Computed values

## Ag2Ni3In [R-3m]
PET-OMat-S (machine-learned potential) results
compression modulus: 116 GPa

## SnTi2N [R3m]
PBEsol results
remark: without LO-TO splitting
highest phonon wavenumber at q = 0 (without LO–TO splitting): 564 1/cm

## La4Ca3O9 [R32]
r²SCAN0 results
calculated E_g (direct): 5.814 eV

## Lu3O4Br [P4/mmm], on the lattice of La3O4Br
PBEsol results
lowest zone-centre optic mode frequency (negative when imaginary): -60.51 1/cm
average ε_∞: 4.237
static refractive index n(0) averaged over directions: 2.058
double refraction (n_e − n_o): -0.192

## ordered AlP0.75As0.25 [P-4m2], +1% biaxial strain in the (001) plane
LDA results
calculated energy band gap: 1.3 eV

## RhCuAl3 [I4mm]
mBEEF results
volume: 14 A^3/atom

## TiGeO4 [I-4m2], +2.4% biaxial strain in the (001) plane, other dimensions held
r2SCAN results
remark: doubtful
m_e*: 1.16 m_e

## LiAlS2 [I-42d]
PBEsol results
c13: 42.47 GPa
c33: 62.83 GPa
c44: 33.75 GPa
Poisson's ratio (Voigt–Reuss–Hill average): 0.306
longitudinal wave speed c_L in a polycrystal: 6.048 km/s
S-wave velocity of the polycrystalline material: 3.200 km/s

## Pd8Al [I4/mmm]
r2SCAN results
heat of formation: -0.3 eV per atom

## BaIn2 [Fd-3m]
MS-PBEl results
volume: 31 A^3/atom

## Ruddlesden-Popper ZrBa2O4 [I4/mmm]
B3LYP results
calculated energy band gap: 5.0 eV

## ordered Cs0.5K0.5H [R3m]
HSE06 results
remark: without LO-TO splitting
highest phonon wavenumber at q = 0 (without LO–TO splitting): 747 1/cm

## C16 NiZr2
MACE-MPA-0 (machine-learned potential) results
volume: 19 A^3/atom
lab value: volume 18.32 Å³/atom (diffraction)

## CoZnSn2O6 [R3]
MACE-MPA-0 (machine-learned potential) results
lowest zone-centre optic mode frequency (negative when imaginary): 110.4 1/cm

## AuCaSrSb [F-43m]
LDA results
volume: 26 A^3/atom

## Ta5NbC4 [P4/m]
r²SCAN+SOC results
heat of formation: -0.2 eV per atom

## TlCdCsF4 [I4mm]
PBEsol results
heat of formation: -2.2 eV per atom

## MoAsP [Pmn21]
RPA@r²SCAN results
alloy formation enthalpy from the P-6m2 parent compounds MoAs2 and MoP2: 13.11 meV per atom

## ZnPt2LaSi2 [P-3m1]
PBEsol results
DOS within ~0.2 eV of E_F: 0.450 states/eV per atom
orientationally averaged unscreened plasma frequency: 5.069 eV
free-carrier plasma energy in the ab plane: 5.465 eV
Drude plasma energy ħω_p along the c axis: 4.164 eV
ρ × λ (directional average): 12.23 10⁻¹⁶ Ω m²
ρ_0λ within the basal plane: 11.13 10⁻¹⁶ Ω m²

## HfSi5C6 [R3], -3% biaxial strain in the (0001) plane
GFN1-xTB (tight binding) results
elastic strain energy: 27.05 meV per atom
mean in-plane normal stress in the tension-positive convention: -12.35 GPa

## F [Cmce], at 1 GPa
PBEsol+D3(BJ) results
calculated E_g (direct): 2.371 eV

## LiNa3H4Se4 [P1]
PBEsol results
m_e*: 0.36 m_e

## ZnPbRb2F6 [Fm-3m]
PBEsol results
calculated energy band gap: 3.8 eV

## Sr2ZnTe2F2 [P-4m2]
PBEsol results
remark: doubtful
hole effective mass (harmonic mean over directions): 0.541 m_e

## Ti4Ta2C3 [P3m1]
LDA results
remark: doubtful: it includes the strain energy of another functional's geometry
heat of formation: -0.7 eV per atom

## CdBi4Sb4Se [R3m], on the lattice of CdIn4Sb4Se
optB88-vdW results
calculated energy band gap: 0.0 eV

## Sn3GeS2Se6 [P3m1], +1.2% uniaxial strain along [1-100]
r²SCAN+D3(BJ) results
cell length c: 24.44 Å
mass density: 5.407 g/cm^3
mean nearest-neighbour distance: 2.630 Å
shortest Sn–X distance (X in the first shell): 2.593 Å
longest Sn–neighbour distance in the first coordination sphere: 2.700 Å
mean ε_trans: -0.334 %

## Ru2SrO6 [P-31m], -0.8% biaxial strain in the (10-10) plane
r2SCAN results
lowest zone-centre optic mode frequency (negative when imaginary): 102.4 1/cm

## ordered Mo0.75W0.25N [P-6m2], -0.8% uniaxial strain along [11-20]
r2SCAN results
remark: without LO-TO splitting
highest phonon wavenumber at q = 0 (without LO–TO splitting): 602 1/cm

## ZrNbAlC [P-3m1]
r2SCAN results
resistivity ρ at 300 K: 39 μΩ-cm

## Mo2CSi [Pmn21]
r2SCAN results
electron-phonon mass enhancement parameter λ: 0.967
mean free path of electrons at 300 K: 1.980 nm

## LiIBr2 [C2/m]
PBEsol results
remark: doubtful
average ε_∞: 5.144
static refractive index n(0) averaged over directions: 2.268